Simulation summary

ε-Ag₃Sn (Pmmn)
functional: PBEsol
average volume per atom: 18.2 Å^3/atom
experimental value: volume 18.49 Å³/atom (diffraction)

ordered Mg₀.₂Zn₀.₈Rh (P4/mmm)
functional: PET-OMAD-S (machine-learned potential)
average volume per atom: 13.4 Å^3/atom

In2S3 (Cc)
functional: r2SCAN
average volume per atom: 26.3 Å^3/atom
experimental value: In2S3 (R-3c): volume 21.83 Å³/atom (diffraction)

Ti4Zn2AlGa5 (Cm)
functional: PET-OMAD-S (machine-learned potential)
average volume per atom: 15.0 Å^3/atom

NbCr6Sn5Ge (P-6m2)
functional: r2SCAN
average volume per atom: 16.2 Å^3/atom

ordered K₀.₄Li₀.₆Br (C2/m)
functional: r2SCAN+D4
average volume per atom: 26.8 Å^3/atom

La₂Rh₂Pd (P4/mbm)
functional: PBEsol
average volume per atom: 20.9 Å^3/atom

Cd₆S₅Te (C2)
functional: Stillinger-Weber (force field)
average volume per atom: 26.2 Å^3/atom

InGa₂TeSe₂ (Cm)
functional: rVV10
average volume per atom: 29.3 Å^3/atom

CdPb₅S₆ (C2/m)
functional: HSE06
average volume per atom: 25.6 Å^3/atom

KCuS (Pnma)
functional: r2SCAN+D3(BJ)-ATM
average volume per atom: 28.6 Å^3/atom

MnNi₂Ga₃ (P4/mmm)
functional: MACE-MPA-0 (machine-learned potential)
average volume per atom: 12.9 Å^3/atom

La2H5 (I41/amd)
functional: PET-OMat-S (machine-learned potential)
average volume per atom: 12.6 Å^3/atom

IrNi2Sb6 (P-31m)
functional: MACE-MPA-0 (machine-learned potential)
average volume per atom: 22.3 Å^3/atom

Pd₂InSb (P2₁/c)
functional: PET-MAD-S 1.6 (machine-learned potential)
average volume per atom: 19.6 Å^3/atom

V₃Ag₂ (Fmmm)
functional: r2SCAN
average volume per atom: 14.9 Å^3/atom

CuAgO₂ (I4₁22)
functional: HSE06
average volume per atom: 12.8 Å^3/atom
experimental value: CuAgO2 (R-3m): volume 12.39 Å³/atom (diffraction)

Ru₂Ir₃Co₂ (C2/m)
functional: PET-OMat-S (machine-learned potential)
average volume per atom: 13.4 Å^3/atom

gamma-SrRh₂As₂
functional: PBEsol
average volume per atom: 19.3 Å^3/atom

MgAs₃P (Pc)
functional: PET-OMat-S (machine-learned potential)
average volume per atom: 23.0 Å^3/atom

KRhSe₂ (C2/m)
functional: r2SCAN
average volume per atom: 23.1 Å^3/atom

Ti2Si3C5 (Cm)
functional: PET-OMat-S (machine-learned potential)
average volume per atom: 11.6 Å^3/atom

Y4AlGa3O12 (P-1)
functional: r2SCAN
average volume per atom: 10.8 Å^3/atom

Zn3Al3AsP2S3 (Cm)
functional: PBEsol
average volume per atom: 20.2 Å^3/atom

Ti2VSi3 (Amm2)
functional: PET-MAD-S 1.6 (machine-learned potential)
average volume per atom: 13.9 Å^3/atom

CuAgGa2Se4 (I-4)
functional: TM
average volume per atom: 22.9 Å^3/atom

NaBGeO4 (I-4)
functional: r2SCAN
average volume per atom: 11.4 Å^3/atom

SrIrCuZn (R3m)
functional: r2SCAN+SOC
average volume per atom: 21.3 Å^3/atom

ordered Sn₀.₇₅Ge₀.₂₅Te (P4/mmm)
functional: r2SCAN
average volume per atom: 30.9 Å^3/atom

GeC (germanium carbide) (P2/m)
functional: PBEsol
remark: doubtful: it relaxed to a cell whose proportions differ from the given one's by over 8%
average volume per atom: 16.3 Å^3/atom

ordered CdS₀.₅Se₀.₅ (I4₁/amd)
functional: PBEsol
average volume per atom: 21.0 Å^3/atom

MgZn5Se4Te2 (P31m)
functional: PBEsol
average volume per atom: 24.8 Å^3/atom